Calculated properties

AlSe [R$\bar{3}$m] was studied in DFT-LDA, where its cell volume per atom equals 23.9 Å³/atom. Within HSE06 hybrid DFT, A15 V$_{3}$Ga ((001) plane strained biaxially by +1.5%) is found to have a cell volume per atom of 13.3 Å³/atom. BaCaIr$_{2}$Ge$_{6}$ [Amm2] was studied in HSE06 hybrid DFT, where its cell volume per atom equals 20.3 Å³/atom. Within HISS, Pb$_{2}$SnSe$_{2}$Te [P$\bar{3}$m1] ((10$\bar{1}$0) plane strained biaxially by +3%) is found to have a cell volume per atom of 31.1 Å³/atom. Sc$_{2}$RuAl [P4/mmm] (under 1.5 GPa) was studied in MS-B86bl, where its cell volume per atom equals 17.9 Å³/atom. TaTe [P-6m2] was studied in DFT (PBEsol), where its cell volume per atom equals 20.9 Å³/atom. Within PET-OMat-S (machine-learned potential), La$_{2}$YFeRu$_{2}$Si$_{6}$ [C2] is found to have a cell volume per atom of 18.5 Å³/atom. Measurements on unstrained Mo (Im-3m) find a volume of 15.58 Å³/atom (diffraction). Within DFT (PBEsol), Mo [Im$\bar{3}$m] ((110) plane strained biaxially by -1.6%) is found to have a cell volume per atom of 15.0 Å³/atom.